DFT results

| Formula | Symmetry | Case | Theory | Remark | Theoretical band-gap energy [eV] | experiment |
|---|---|---|---|---|---|---|
| LaPbSbO6 | P312 | on the lattice of LaSnSbO6 | DD-r²SCANH | - | 5.14 | - |
| Zn$_{2}$PtNiSr$_{4}$N$_{2}$ | No. 139 | - | HSE06 | - | 0.00 | - |
| Al5N2As2Sb | R3m | - | r²SCAN+SOC | - | 0.00 | - |
| GaInNa$_{2}$H$_{4}$ | No. 38 | uniaxial strain ∥ [001]: +0.8% | HSE06 | - | 1.45 | - |
| CuBiSeO | No. 129 | pressurized to 6 GPa | PBEsol | - | 0.42 | CuBiSeO (tetragonal ZrSiCuAs-type, P4/nmm) at ambient pressure: band gap 0.84 eV (powder, UV-Vis-NIR diffuse reflectance) |
| Mo$_{2}$LuSi$_{2}$ | No. 139 | - | BLYP | - | 0.00 | - |
| Na3Li3TePo2 | Imm2 | +1.5% uniaxial strain along [001] | PBEsol | - | 1.71 | - |
| ZnMg$_{3}$O$_{4}$ | No. 156 | -0.75% (0001) biaxial strain | HSE06 | - | 3.86 | - |
| GaAl2N3 | P3m1 | -1% uniaxial strain along [0001] | LDA | - | 3.12 | GaAl2N3 (alloy, P63mc): band gap 4.87 eV (film, optical transmittance and reflectance) |
| RbLi2YCl6 | R-3 | - | TPSSh | - | 6.37 | - |
| Zn5S4Te | R3m | - | GW (G₀W₀@r²SCAN) | - | 1.46 | - |
| TaLaAsO | No. 129 | - | PBEsol | - | 0.00 | - |
| SnMgF$_{6}$ | No. 149 | - | DD-RSH-CAM | - | 12.21 | - |
| rutile-type IrO$_{2}$ | - | -1.2% (110) biaxial strain | HSE06 | - | 0.00 | unstrained IrO2 (rutile, P42/mnm): band gap 0 eV (metallic, no gap) |
| Ba2LuAsO6 | Fm-3m | - | HSE06 | - | 4.98 | - |
| SnCaO$_{3}$ | No. 62 | - | HSE06 | - | 4.19 | band gap 4.6 eV (powder, diffuse reflectance) |
| Zn2Hf2BiSb | Imma | - | r²SCAN+D3(BJ) | - | 0.00 | - |
| TaNb2Cr2Mo | Cmmm | - | HSE12 | - | 0.00 | - |
| Sc2SbBi | P63/mmc | - | WC | - | 0.00 | - |
| AgRh | No. 221 | - | r2SCAN | - | 0.00 | - |
| InGeCrF$_{6}$ | No. 143 | uniaxial strain ∥ [11-20]: -1.5% | TPSSh | - | 3.00 | - |
| AlKSbH | No. 160 | +2% (0001) biaxial strain, out-of-plane dimension fixed | M06-2X | - | 4.08 | - |
| GeSi$_{3}$C$_{4}$ | No. 115 | uniaxial strain ∥ [001]: +1.5% | mBJ | - | 2.23 | - |
| Cu$_{2}$GeS$_{2}$Te | No. 8 | - | PBE0-1/3+SOC | doubtful | 2.33 | - |